DFT results

HSE run on rhombohedral silver indium selenide [R-3m], Mn dopant on an Ag site (Mn_Ag), substitution level 1/7 finished: near-Fermi-level density of states (DOS, window half-width ≈ 0.4 eV) = 0.078 states/eV per atom, spin polarisation near the Fermi level = -0.21 %, net spin magnetisation per cell = 5.045 μB, maximum atom-resolved spin moment = 4.571 μB
vdW-DF run on trigonal lead titanium tin oxide Pb3TiSn2O9 [P3m1], neutral Pb vacancy defect (Vac_Pb) (site 1 of 3), 30-atom supercell finished: net spin magnetisation per cell = 2 μB, maximum atom-resolved spin moment = 0.189 μB
PET-OMat-S (machine-learned potential) run on hexagonal intermetallic La6IrSn2 [P-62m] finished: lowest zone-center optical phonon frequency (negative if imaginary) = 39.13 cm^-1
HSE run on hexagonal intermetallic CaPt2 [P6_3/mmc], neutral B at an interstitial site (B_i), Pt-rich limit, 36-atom supercell (remark: doubtful: it includes the strain energy of another functional's geometry) finished: ΔE_f = 0.90 eV
HISS run on orthorhombic barium metaplumbate, N dopant on an O site (N_O) (5-fold site), substitution level 1/18 finished: computed maximum gap around the Fermi energy = 0.624 eV, computed electronic gap between occupied and empty levels = 0.624 eV, net spin magnetisation per cell = 1 μB, maximum atom-resolved spin moment = 0.825 μB
r²SCAN run on tetragonal ordered Hf0.5Zr0.5Au [P4mm] finished: length of lattice vector a = 3.518 Å, cell parameter along the c axis = 6.335 Å
r²SCAN run on tetragonal magnesium cadmium zinc oxide MgCdZn2O4 [I-4], P dopant on an O site (P_O), substitution level 1/16 finished: length of lattice vector a = 4.726 Å, cell parameter along the c axis = 9.490 Å, average nearest-neighbor distance at the 4-coordinate dopant site = 2.338 Å, lattice volume change on a per-atom basis = 3.586 %
r2SCAN+D4 run on monoclinic Zn7S5Te2 [Cm], neutral Zn vacancy defect (Vac_Zn) (site 3 of 7), 28-atom supercell (remark: doubtful: the moment doesn't fit the electron count, so bands are partly filled on this k-mesh) finished: net spin magnetisation per cell = 1.221 μB, maximum atom-resolved spin moment = 0.304 μB
PET-OMAD-S (machine-learned potential) run on Hf2PtAu [P21/m] finished: E_form = -0.84 eV per atom
HSE run on D03 triiron aluminide, Ga dopant on a Fe site (Ga_Fe) (next to 8 Fe), 16.7% Ga doping (remark: doubtful: the cells may differ in a second way, such as a distortion that only some of them made, so their differences needn't come from the stated change) finished: near-Fermi-level density of states (DOS, window half-width ≈ 0.4 eV) = 0.250 states/eV per atom, spin polarisation near the Fermi level = -11.66 %, net spin magnetisation per cell = 12.99 μB, maximum atom-resolved spin moment = 2.909 μB
r²SCAN run on trigonal NbWSi3C5 [P3m1], N dopant on a C site (N_C) (site 4 of 5), substitution level 1/20 finished: length of lattice vector a = 3.136 Å, cell parameter along the c axis = 13.54 Å, average nearest-neighbor distance at the 4-coordinate dopant site = 2.014 Å, lattice volume change on a per-atom basis = -0.312 %
GGA-PBEsol run on orthorhombic tantalum(V) nitride [Cmcm] finished: V/N = 12.7 Å³/atom; vs observed: volume 12.73 Å³/atom (diffraction)
DFT-LDA run on monoclinic hafnium zirconium titanium telluride HfZrTiTe6 [Cm] (remark: doubtful: it includes the strain energy of another functional's geometry) finished: E_form = -0.78 eV per atom
PET-OMAD-S (machine-learned potential) run on stannite copper cadmium tin sulfide [I-42m], Si dopant on a Cu site (Si_Cu), substitution level 1/8 finished: substitution energy E_sub = 1.67 eV
HSE06+D3(BJ) run on monoclinic hafnium niobium sulfide Hf4NbS10 [C2/m] finished: near-Fermi-level density of states (DOS, window half-width ≈ 0.4 eV) = 0.183 states/eV per atom
BEEF-vdW run on cubic Ta4GaTe4Se4 [F-43m], Ge dopant on a Ga site (Ge_Ga), substitution level 1/4 (remark: doubtful: it includes the strain energy of another functional's geometry) finished: substitution energy E_sub = 1.12 eV